DFT results

According to r²SCAN+SOC, Pd6TaSb in #123 has a volume of 15.8 Å³/atom. At the r²SCAN+SOC level, CuLiAuPSe4 in #82 (ε_[001] = +0.5%, uniaxial) shows a volume of 22.2 Å³/atom. At the BEEF-vdW level, Rh3ZnGa2 in P4/mmm shows a volume of 14.0 Å³/atom. At the PBEsol level, AuPd3Ca2 in #166 shows a volume of 18.9 Å³/atom. At the HSE06 level, ZrNaS2 in #166 shows a volume of 19.7 Å³/atom. As measured, unstrained Sr3V2O8 (R-3m) has a volume of 14.10 Å³/atom (diffraction). According to r²SCAN+SOC, palmierite-type strontium orthovanadate (-1.5% (10-10) biaxial strain) has a volume of 13.8 Å³/atom. According to PBEsol, ZrGe in Pnma has a volume of 18.3 Å³/atom. At the r²SCAN+D3(BJ)-ATM+SOC level, CuAu2FrSe2 in #12 (ε_[010] = -2%, uniaxial) shows a volume of 30.8 Å³/atom.